First-principles data

crystal & space group & system & functional & remark & result & observed \\
\hline
Ba$_2$GaBiO$_6$ & Fm-3m & - & PBEsol+D3(BJ) & doubtful: it includes the strain energy of another functional's geometry & E$_f$ -2.13 eV atom⁻¹ & - \\
chalcopyrite MgSiP$_2$ & I-42d & - & DFT (PBEsol) & - & volume per atom 20.7 Å^3/atom & volume 20.65 Å³/atom (diffraction) \\
GaNbO$_4$ & F-43m & +1.5% uniaxial strain along [110], other dimensions held & r2SCANh & - & calculated energy gap 6.39 eV & - \\
Al$_2$Se$_2$Te & I4$_1$md & -4.5% uniaxial strain along [100], other dimensions held & DFT (PBEsol) & - & strain energy per atom 10.68 meV per atom; uniaxial stress (tension positive) -2.855 GPa & - \\
SrCaBr2 & R-3m & -3% uniaxial strain along [1-100] & DFT (PBEsol) & - & calculated energy gap 0.00 eV & - \\
ordered Si$_{0.5}$Ge$_{0.5}$ & I2$_1$2$_1$2$_1$ & - & evGW@r2SCAN & - & calculated energy gap 0.84 eV & Si0.5Ge0.5 (alloy, amorphous): optical gap 1.45 eV (film, hydrogenated a-Si,Ge:H, about 50 at.% Ge, glow discharge, Tauc plot) \\
MgAg$_3$ & Pmmm & - & DFT (PBEsol) & - & E$_f$ -0.13 eV atom⁻¹ & - \\
cubic BAs & F-43m & at 12 GPa & r2SCAN+D4 & without LO-TO splitting & highest phonon wavenumber at q = 0 (without LO–TO splitting) 757 cm^-1 & BAs (zinc blende, F-43m) at ambient pressure: highest zone-centre phonon 698 cm⁻¹ (single crystal, 294 K, Raman spectroscopy) \\